First-principles data

zinc cyanamide (I-42d, tetragonal) by an optimally tuned hybrid (PBE-based) => tuned fraction of short-range exact exchange 30.2 %, spatial spread of the Wannier orbital on which the hybrid functional is tuned 1.20 Å²
HfSb2 (P4/nmm) by DFT-r2SCAN => spectral width of the hyperbolic region 0.00 eV, C* 5, CIELAB L* 80, redness (a*) -1, b* color value (+ yellow, − blue) 5, minimum ħω_p over polarizations 2.35 eV
cubic perovskite barium zirconate by QSGW => minimum direct band gap (QSGW) 6.76 eV; vs experimental value: smallest direct gap 4.89 eV (cubic perovskite, UV-visible transmittance)
Al2SiO5 (I41/amd, tetragonal) by DFT-HSE06 => theoretical direct band gap 7.61 eV; vs experimental value: Al2SiO5 (Pnma): band gap 9.1 eV (single crystal, XPS valence edge plus core-level electron energy loss onset)
MgFeAl6Si2O12(BO3)2 (Pmc21, orthorhombic) by r2SCAN+U => theoretical band gap 3.27 eV
Sc3As2S (Immm, orthorhombic) by DFT-r2SCAN => phonon-limited resistivity at 300 K along the most conductive direction (r2SCAN, with any spin-orbit correction) 16.36 μΩ cm
beta-lithium phosphate by DFT-HSE06 => total magnetic moment per atom 0.00 μB per atom
Sc5ZrC4 (C2/m, monoclinic) by Meep, on r2SCAN => 365 nm extinction ratio as a wire-grid polarizer 19.3 dB, wire grid polarizer transmission (365 nm) 66 %
AlSiCN (P3m1, trigonal) by Boltzmann equation in r2SCAN => off-diagonal share of the lattice thermal conductivity at 300 K from r2SCAN Boltzmann transport 0.02 %, lattice thermal conductivity anisotropy ratio κ_max/κ_min at 300 K (BTE, r2SCAN) 1.44, worst-direction phonon thermal conductivity k_ph at 300 K (Boltzmann transport, r2SCAN) 231.84 W/(m·K), mean relative phonon linewidth at 300 K (BTE, r2SCAN) 0.19 %, avg. lattice thermal conductivity (LTC) at 300 K with the r2SCAN meta-GGA 300.2 W/(m·K)
HfGeTe (P4/nmm, tetragonal) by vdW-DF-cx => total magnetic moment per atom 0.00 μB per atom
TiTaSi (Fddd, orthorhombic) by DFT-r2SCAN => r2SCAN plasma frequency 3.25 eV, r2SCAN square-wire resistivity ρ (w = 8 nm, T = 300 K) 37.5 μΩ cm, phonon contribution to the resistivity at 77 K (Ziman formula, r2SCAN meta-GGA) 5.38 μΩ cm, Drude relaxation time at 300 K (r2SCAN) 11.3 fs, phonon-limited temperature coefficient of resistivity α (300 K) 0.378 % per K, ratio of the largest to the smallest principal resistivity calculated with r2SCAN 3.37
PbZrO4 (Cmmm) by r2SCAN+rVV10 => ρ 7.51 g/cm^3, decomposition energy (negative if stable) 46 meV/atom, cohesive energy (E_coh) 5.78 eV/atom
In2S5 (C2/c) by a calculation of effective masses (r2SCAN on HSE06+D3's structure, without spin-orbit coupling) => energy separation between the highest and second-highest valence bands at the VBM k-point 0.06 eV
Sc2SnTe (R-3m, rhombohedral), (10-17) face by DFT-r2SCAN => E_surf 0.71 J/m^2
margarosanite (Ca2PbSi3O9) by DFT-HSE06 => HSE06 lattice thermal conductivity along the most conductive direction at 300 K 2.19 W/(m·K)
Mg2ZnS3 (Cmc21, orthorhombic), temperature: 600, bands: hse06, carriers: holes, doping: 19 by strained cells' stresses (r2SCAN+rVV10) => input longitudinal modulus for the AMSET calculation 98 GPa